compound & symmetry & system & functional & remark & result & lab value \\
\hline
Tl2Sc2As2O & I4/mmm & on the lattice of K2Sc2As2O & DFT-HSE06 & - & N(E) within ~0.2 eV of EF 0.077 states/eV per atom & - \\
Ir5CuAl4 & P4/mmm, #123 & -1.5% (001) biaxial strain & rMS-RPBEl & - & N(E) within ~0.2 eV of EF 0.289 states/eV per atom & - \\
Fe2CoPt2Ni3 & Pmmm, #47 & uniaxial strain ε = -2.25% along [100] & DFT-PBEsol & - & N(E) within ~0.2 eV of EF 0.691 states/eV per atom; spin polarization near EF -42.27 %; largest single-site spin moment (m_max) 2.907 μB; elastic strain energy 3.853 meV per atom; longitudinal stress in uniaxial tension (+) or compression (−) -4.183 GPa & - \\
CoAu3In4 & P-3m1, #164 & - & DFT-PBEsol & - & N(E) within ~0.2 eV of EF 0.536 states/eV per atom & - \\
TaTiCo2 & P4/mmm & - & DFT-PBEsol & - & N(E) within ~0.2 eV of EF 1.412 states/eV per atom; mean Fermi speed 3.144 10⁵ m/s & - \\
La2NiAl4Ge2 & I4/mmm & - & BLYP & - & N(E) within ~0.2 eV of EF 0.561 states/eV per atom & - \\
ordered MnAl1.5Ga1.5 & C222, #21 & +2.4% biaxial (001) strain at constant perpendicular cell length & DFT-HSE06 & - & N(E) within ~0.2 eV of EF 0.356 states/eV per atom; spin polarization near EF -13.31 %; largest single-site spin moment (m_max) 4.195 μB & - \\
PdAu2In4 & R-3m, #166 & - & optB88-vdW & - & N(E) within ~0.2 eV of EF 0.380 states/eV per atom & - \\
NbCu3 & Fm-3m, #225 & - & SCAN & - & N(E) within ~0.2 eV of EF 0.357 states/eV per atom; mean Fermi speed 4.316 10⁵ m/s & - \\
Hf2Ti2Mn3Ir & Pmmm, #47 & - & BEEF-vdW & - & N(E) within ~0.2 eV of EF 0.770 states/eV per atom; spin polarization near EF -47.29 %; largest single-site spin moment (m_max) 0.574 μB & - \\
Ca3LaSe4 & Cmmm, #65 & - & r2SCAN-L & - & N(E) within ~0.2 eV of EF 0.297 states/eV per atom & - \\
RuPt2PdSi4 & Pm, #6 & - & DFT (LDA) & - & N(E) within ~0.2 eV of EF 0.290 states/eV per atom & - \\
Rb2AgRuF6 & Fm-3m, #225 & - & DFT (LDA) & - & N(E) within ~0.2 eV of EF 0.831 states/eV per atom; spin polarization near EF -99.69 %; largest single-site spin moment (m_max) 0.836 μB & - \\
B2 CoFe & - & - & WC & - & N(E) within ~0.2 eV of EF 0.814 states/eV per atom; mean Fermi speed 3.691 10⁵ m/s; spin polarization near EF -61.46 %; largest single-site spin moment (m_max) 2.740 μB & ordered moment 3 μB (B2, for Fe, ordered alloy, approximate value, polarised neutron diffraction) \\
Sc4O & Cmce, #64 & - & DFT-r2SCAN & - & N(E) within ~0.2 eV of EF 1.585 states/eV per atom & - \\
SrMg2Ag4 & I4/mmm, #139 & - & DFT-r2SCAN & doubtful & N(E) within ~0.2 eV of EF 0.326 states/eV per atom & - \\
Co2Ag3Cu3 & Amm2, #38 & [010], [001] shear strain component = +3% & DFT-PBEsol & - & N(E) within ~0.2 eV of EF 1.014 states/eV per atom; spin polarization near EF -70.75 %; largest single-site spin moment (m_max) 1.540 μB; elastic strain energy 2.828 meV per atom; shear component of the stress tensor 2.288 GPa & - \\
antiperovskite tetracobalt nitride & - & under an applied pressure of 4 GPa & vdW-DF2 & - & N(E) within ~0.2 eV of EF 1.455 states/eV per atom; spin polarization near EF -79.87 %; largest single-site spin moment (m_max) 1.907 μB & Co4N (Pm-3m): ordered moment 1.43 μB (film, for Co, 300 K, XMCD) \\
WMoRuNi & Pmm2, #25 & - & vdW-DF-cx & - & N(E) within ~0.2 eV of EF 0.963 states/eV per atom; mean Fermi speed 3.445 10⁵ m/s & - \\
Zr4C2PSe & P-6m2, #187 & - & DFT-r2SCAN & - & N(E) within ~0.2 eV of EF 0.358 states/eV per atom; Hill shear modulus 119.1 GPa; modulus of elasticity (Hill average) 289.3 GPa; C11 302.9 GPa; C12 87.78 GPa; C13 101.4 GPa & - \\
YScTi2V2Ir4 & C222, #21 & -1.5% (001) biaxial strain & DFT-r2SCAN & - & N(E) within ~0.2 eV of EF 0.652 states/eV per atom; elastic strain energy 6.180 meV per atom; average of the two in-plane principal stresses (tension taken as positive) -3.834 GPa & - \\
CoPtGeSi & Pmc21, #26 & [001], [100] shear strain component = +1.8% & DFT-HSE06 & - & N(E) within ~0.2 eV of EF 0.114 states/eV per atom; elastic strain energy 1.604 meV per atom; shear component of the stress tensor 2.069 GPa & - \\
VIrCoNi & Pmmm, #47 & - & mBEEF & doubtful & N(E) within ~0.2 eV of EF 0.477 states/eV per atom; mean Fermi speed 4.066 10⁵ m/s; spin polarization near EF -51.61 %; largest single-site spin moment (m_max) 1.471 μB & - \\
Hf4N3 & R-3m, #166 & +3% (0001) biaxial strain & WC & - & N(E) within ~0.2 eV of EF 0.362 states/eV per atom & - \\